Computed values

Sn2CaSrO6 [No. 225], at 7.5 GPa by HSE06@PBE → calculated electronic band gap 3.90 eV
In2AlSb3 [Cm], Cm order with 39% unlike pairs by PET-OMat-S (machine-learned potential) → heat of formation -0.12 eV/atom
BZO [No. 221], on the lattice of BaMoO3 by r2SCAN meta-GGA → calculated minimum vertical band gap 4.047 eV [observed: unstrained BaZrO3 (cubic perovskite, Pm-3m): smallest direct gap 4.86 eV (UV-visible transmittance)]
ZnCd2F2Br4 [I4/mmm] by PET-MAD-S 1.6 (machine-learned potential) → mean atomic volume 29.8 Å^3/atom
AsNbO4 [No. 63], on the lattice of AsVO4 by WC → calculated minimum vertical band gap 0.529 eV
wurtzite CdTe [P63mc] by WC → calculated electronic band gap 0.65 eV [observed: CdTe (P63mc): band gap 1.47 eV (film, UV-Vis absorption)]
FeNbB [No. 189] by GGA-PBE → heat of formation -0.56 eV/atom
ZnCdTe2 [No. 156], +1% biaxial strain in the (0001) plane, other dimensions held by GGA-PBE → mean nearest-neighbour (NN) spacing 2.738 Å, smallest first-neighbour distance of cadmium 2.830 Å, first-shell Cd bond distance (max.) 2.859 Å
TaZrCSi [No. 160] by rev-vdW-DF2 → DOS within ~0.2 eV of E_F 0.644 states/eV per atom, mean Fermi velocity ⟨v_F⟩ 4.040 10⁵ m/s
BaSrTi2O6 [Fm-3m], -1.5% biaxial strain in the (001) plane by GGA-PBE → calculated minimum vertical band gap 1.780 eV [observed: BaSrTi2O6 (alloy, Pm-3m): smallest direct gap 3.96 eV (film, optical transmittance)]
gallium antimonide, +3% uniaxial strain along [110] by B3LYP → calculated electronic band gap 0.61 eV [observed: unstrained GaSb (zincblende, F-43m): band gap 0.81 eV (4 K)]
NbTiPb2O6 [No. 123] by GGA-PBEsol → mean atomic volume 12.6 Å^3/atom
NiTa3Si4 [No. 6], -1.5% biaxial strain in the (001) plane by PET-OMAD-S (machine-learned potential) → mean atomic volume 14.2 Å^3/atom
Al2GaP2As [No. 44], +3% shear strain between [001] and [100] by GFN1-xTB (tight binding) (remark: without LO-TO splitting) → maximum zone-center phonon frequency (no LO-TO splitting) 399 cm-1
lead(II) chloride, isolated sheet, +1.5% biaxial strain in its plane by GGA-PBEsol → IP 7.20 eV
Mn6Zn2BN [P4/mmm] by MACE-MPA-0 (machine-learned potential) → bulk modulus K 138 GPa
Sr3O2Se [No. 164] by GGA-PBEsol → bulk modulus K 70 GPa
matlockite PbFCl by GGA-PBE (remark: without LO-TO splitting) → maximum zone-center phonon frequency (no LO-TO splitting) 291 cm-1
SnSiGeO6 [No. 1], -4.5% biaxial strain in the (001) plane by rigid-ion Morse (force field) → strain energy per atom 10.60 meV/atom, mean in-plane stress σ_∥ (positive = tensile) -2.395 GPa
LaYCl6 [No. 174], +3% biaxial strain in the (0001) plane by GGA-PBEsol → strain energy per atom 3.758 meV/atom, mean in-plane stress σ_∥ (positive = tensile) 1.044 GPa
Al4GaP5 [No. 8] by PET-OMAD-S+D3(BJ) (machine-learned potential) (remark: without LO-TO splitting) → maximum zone-center phonon frequency (no LO-TO splitting) 448 cm-1
Al5P3As2 [No. 119] by GGA-PBEsol → mean atomic volume 21.4 Å^3/atom
zinc-blende SiGe [No. 216], -0.5% biaxial strain in the (001) plane by MACE-MPA-0 (machine-learned potential) → strain energy per atom 0.400 meV/atom, mean in-plane stress σ_∥ (positive = tensile) -0.594 GPa
TiBiFe2O6 [R3] by revPBE → magnetic moment 0.01 μB/atom